| Compound | Space group | Case | lab value | Theory | Remark | Magnetic moment [μB/atom] |
|---|---|---|---|---|---|---|
| RbNiF3 | Pm-3m | - | RbNiF3 (P63/mmc): net moment = 0.151 μB/atom (at 4.2 K, from the saturation magnetisation, on a single crystal) | LAK | - | 0.00 |
| OsFeNi6 | C2/m | +3% biaxial strain in the (001) plane, other dimensions held | - | GGA-PBE | - | 0.63 |
| Cu2CoSnS4 | Fmm2 | +3% uniaxial strain along [001], other dimensions held | - | PBE+U | - | 0.00 |
| BiFe2O6Ru | R3, #146 | at p = 3 GPa | - | LAK | - | 0.10 |
| S2Se2VW | P-6m2, #187 | uniaxial [1-100] strain of +2% | - | PBE+D3(BJ) | - | 0.12 |
| O'3-sodium manganese dioxide | - | - | - | PBE+U | not the ground state | 1.00 |
| CoW | R-3m, #166 | - | - | GGA-PBE | - | 0.23 |
| NaFeO2 | R-3m | - | - | DFT-LDA | - | 0.25 |